Sn2Co2Cu (space group Pmma, #51) by MACE-MPA-0 (machine-learned potential) → volume 15.4 Å³ per atom
Zr4MoHfN6 (space group Pm, #6), -1.2% uniaxial strain along [001] by HSE06 → volume 11.4 Å³ per atom
In7P5As2 (space group I-4m2, #119) by GFN1-xTB (tight binding) → volume 27.0 Å³ per atom
CuAlCo5 (space group I4mm, #107) by HSE06 (remark: doubtful) → volume 12.0 Å³ per atom
Nb2Li2SeTe3 (space group P3m1, #156), at 4 GPa by CHGNet 0.3.0 (machine-learned potential) → volume 20.1 Å³ per atom
C2F3N (space group P21/c, #14), at 1.5 GPa by MACE-MPA-0+D3(BJ) (machine-learned potential) → volume 12.8 Å³ per atom
Zn4SSePo2 (space group I-42m, #121), +3% uniaxial strain along [110] by HSE06 → volume 26.7 Å³ per atom
CoAu3Al4 (space group P-3m1) by LDA → volume 16.5 Å³ per atom
C10H8N6 (space group P21, #4), at 0.5 GPa by HSE06+D3 → volume 10.1 Å³ per atom; vs expt.: C10H8N6 (P21) at ambient pressure: volume 9.85 Å³/atom (296 K, diffraction)
YScOS2 (space group P4/nmm) by PBEsol → volume 18.1 Å³ per atom
AlNi8Gd2Ge (space group Immm, #71) by r2SCAN → volume 13.9 Å³ per atom
Fe2Co3Cu3 (space group P-4m2), +2% uniaxial strain along [110] by PBEsol → volume 11.0 Å³ per atom
F (space group Fmmm), at 4 GPa by SevenNet-l3i5+D3(BJ) (machine-learned potential) → volume 9.7 Å³ per atom
AlInGaScN4 (space group Pm, #6) by LAK → volume 13.2 Å³ per atom
GaCr3C2 (space group P63/mmc, #194) by PET-OMat-S (machine-learned potential) → volume 10.4 Å³ per atom
ZrGeO4 (space group I41/a), -1.5% biaxial strain in the (001) plane by rigid-ion Morse (force field) → volume 10.3 Å³ per atom; vs expt.: unstrained ZrGeO4 (I41/a): volume 10.41 Å³/atom (diffraction)